First-principles data

formula  symmetry  case  theory  remark  result  experiment
MoW$_{2}$Si$_{6}$  C2/m  Bi$_{Si}$ (next to 2 Mo, 5 Si and 3 W), 1 in 30  PBEsol  -  substitutional energy 4.17 eV  -
Ge4STe3  Cm  -  r2SCAN  -  a-axis lattice constant 11.97 Å; cell length b 8.116 Å; cell parameter along the c axis 4.410 Å  -
AgCd  Pm-3m  -  r2SCAN+D3(BJ)  -  density of electronic states g(E) within roughly 0.4 eV on either side of the Fermi level 0.271 states/eV per atom  -
GaAlAs2  P3m1  Sn substituting for Ga (site 3 of 3), 1 in 9  r2SCAN  doubtful  calculated largest eigenvalue gap in the neighborhood of the Fermi level 1.010 eV  -
AlGaN2  P3m1  -  PBEsol  -  average volume per atom 10.9 Å3/atom  -
ZrHfC$_{2}$(11$\bar{2}$0)  R$\bar{3}$m  4.9 Å film  PBE  doubtful: it includes the strain energy of another functional's geometry  surface energy γ 3.54 J m⁻²  -
rock-salt hafnium(IV) carbide  -  v$_{C}$[0], 32-atom cell, C-rich  vdW-DF2  doubtful: it includes the strain energy of another functional's geometry  defect formation energy 1.68 eV  -
Sc$_{2}$CSe(11$\bar{2}$0)  R3m  11.4 Å film  PBE0  -  ionisation energy 4.16 eV  -
Al$_{2}$Nb$_{3}$TiC$_{2}$  P3m1  -  PBE  -  a-axis lattice constant 3.094 Å; cell parameter along the c axis 13.94 Å  -
Ga$_{4}$Se$_{3}$S  P3m1  -  PBE+D3(BJ)  -  a-axis lattice constant 3.729 Å; cell parameter along the c axis 15.71 Å  -
Al$_{3}$GaN$_{4}$(11$\bar{2}$0)  R$\bar{3}$m  4.4 Å film  PBE  -  surface energy γ 2.94 J m⁻²  -
Ge$_{2}$Si$_{3}$(001)  C2/m  16.1 Å film, hydrogen-capped  PBEsol  -  calculated lowest direct band-gap energy E$_{dir}$ 0.948 eV  -
TiCrSe2  P-3m1  -  LDA  -  density of states at the Fermi level 0.908 states/eV per atom; Fermi-surface average of v$_{F}$ 2.770 10⁵ m/s; spin polarisation in the vicinity of the Fermi level -10.86 %; maximum local spin moment 2.814 μB  -
AlSc$_{5}$N$_{6}$(100)  C2/m  6.7 Å film  LDA  doubtful: it includes the strain energy of another functional's geometry  surface energy γ 1.45 J m⁻²  -
Ga$_{6}$In$_{6}$S$_{6}$TeSe$_{5}$  P31m  -  PBE+D3(BJ)  -  electron effective mass 0.12 mₑ  -
HfTiO$_{4}$ (hafnium titanate)  Pmn2$_{1}$  (100) face, 7.8 Å film  PBE  -  calculated lowest direct band-gap energy E$_{dir}$ 3.942 eV  -
In$_{2}$Sc$_{3}$YP$_{2}$N$_{4}$  C2/m  -  LDA  -  average volume per atom 14.6 Å3/atom  -
RuNi  -  (110) film, about 9 Å thick ({100} on the underlying cubic axes), with Al for the outermost Ru  PW91  -  work function 4.19 eV  -
RuAl  -  (110) film, about 11 Å thick, with Ti for the outermost Al  PBE  -  density of electronic states g(E) within roughly 0.2 eV on either side of the Fermi level 0.710 states/eV per atom  -
LuLaNa$_{2}$O$_{4}$  I$\bar{4}$m2  -  PBEsol  -  hole effective mass m$_{h}$* harmonically averaged over directions 1.024 mₑ  -
InAlAsBi  R3m  -  PBE  -  C44 20.06 GPa; Hill-averaged Poisson ratio 0.274; longitudinal acoustic velocity (polycrystalline average) 3.598 km/s; transverse wave speed c$_{T}$ in a polycrystalline solid 2.008 km/s; Θ$_{D}$ (elastic) 211.2 K  -
zircon-type BTaO$_{4}$  -  -  PBE  -  hole effective mass m$_{h}$* harmonically averaged over directions 1.886 mₑ; highest zone-center phonon frequency of the computed cell 963.0 cm-1  -
Al$_{2}$CS(11$\bar{2}$0)  R3m  5.2 Å film  PBEsol  -  ionisation energy 4.46 eV  -
Ti$_{3}$CN$_{2}$(001)  I4/mmm  12.7 Å film  LDA  -  work function 3.42 eV  -
In2GaAlAs3P  Pmm2  -  PBE  -  Hill-averaged shear modulus G$_{H}$ 33.14 GPa; isotropic Young's modulus in the Voigt–Reuss–Hill (VRH) scheme 83.67 GPa; mixing energy relative to In$_{2}$GaAlAs$_{4}$ and In$_{2}$GaAlP$_{4}$ in the Pmm2 structure 9.291 meV atom⁻¹; Hill-averaged Poisson ratio 0.262; empirical-model Hv 5.005 GPa; longitudinal acoustic velocity (polycrystalline average) 4.675 km/s  -
Cs$_{2}$SbCl$_{6}$  I4$_{1}$/amd  v$_{Cs}$[0], 36-atom cell  PBEsol  doubtful  total spin magnetic moment of the cell 0.219 μB; maximum local spin moment 0.023 μB  -
ZnLi$_{2}$Si$_{2}$O$_{6}$  P2  -  PBE  -  average volume per atom 12.9 Å3/atom  -
Hf6ZrC4N3  R3m  B substituting for C (site 1 of 4), 25% B  PBEsol  -  density of electronic states g(E) within roughly 0.4 eV on either side of the Fermi level 0.248 states/eV per atom  -
GaInSeTe  P3m1  2D sheet, 2 layers  HSE06@PBE  -  CBM depth below vacuum 3.66 eV  -
In$_{3}$P$_{2}$As(100)  Imm2  6.3 Å film  r2SCAN  -  mean nearest-neighbour (NN) spacing 2.552 Å; extent of the slab's atomic coordinates along the surface normal 4.804 Å; smallest interatomic separation 2.518 Å  -
GaCa$_{2}$Sb  Amm2  -  PET-OMAD-S (machine-learned potential)  without LO-TO splitting  highest optical phonon frequency at Γ 189 cm-1  -
orthorhombic palladium monosilicide  -  -  PBEsol  -  a-axis lattice constant 5.576 Å; cell length b 3.415 Å; cell parameter along the c axis 6.103 Å  a = 5.599, b = 3.381, c = 6.133 Å (diffraction, on the paper's own axes)